First-principles data

* rhombohedral Ta2Mo4Fe7 (R-3m): DFT-PBE magnetic moment 0.00 Bohr magnetons per atom
* hexagonal TiO2 (titanium dioxide) (P6222), -3% isotropic strain within the (11-20) plane: DFT-PBEsol mean atomic volume 19.3 Å³ per atom [expt.: unstrained TiO2 (P42/mnm): volume = 10.38 Å³/atom (diffraction)]
* cubic gallium arsenide: DFT-PBEsol (remark: without LO-TO splitting) ω_max(Γ) 264 cm^-1 [expt.: highest zone-centre phonon = 268.2 cm⁻¹ (far-infrared ellipsometry)]
* trigonal TiWC (P3m1): DFT-PBEsol (remark: without LO-TO splitting) ω_max(Γ) 689 cm^-1
* monoclinic Ta2VMoP4 (Pm), under uniaxial strain of +2% in the [010] direction, other dimensions fixed: DFT-PBE mean nearest-neighbour distance 2.454 Å, minimum first-shell distance around P 2.414 Å, distance from P to its farthest first-shell neighbor 3.009 Å
* trigonal SnWS2Se2 (P3m1): PBE+D3(BJ) mean atomic volume 20.8 Å³ per atom
* hexagonal RuPt (P-6m2), at a pressure of 8 GPa: DFT-r2SCAN volume change -2.454 %
* cubic Nb3Ga (Pm-3m), in the Nb3Si lattice: PET-OMAD-S (machine-learned potential) C11 134.7 GPa, C12 179.7 GPa, C44 90.68 GPa
* orthorhombic AlB3N3As (Pmm2): r2SCAN+rVV10 (remark: doubtful: the k-mesh, or the interpolation on it, may be too coarse) DOS near EF (about ±0.2 eV) 0.104 states/eV per atom
* InAlPSb (P3m1): DFT-PBE E_f -0.23 eV atom⁻¹
* Cu5NiSn2 (Pmm2), -1.6% uniaxial strain along [010]: DFT (LDA) DOS near EF (about ±0.2 eV) 0.340 states/eV per atom
* cubic perovskite calcium titanate: DFT-PBEsol CBM effective mass 0.52 mₑ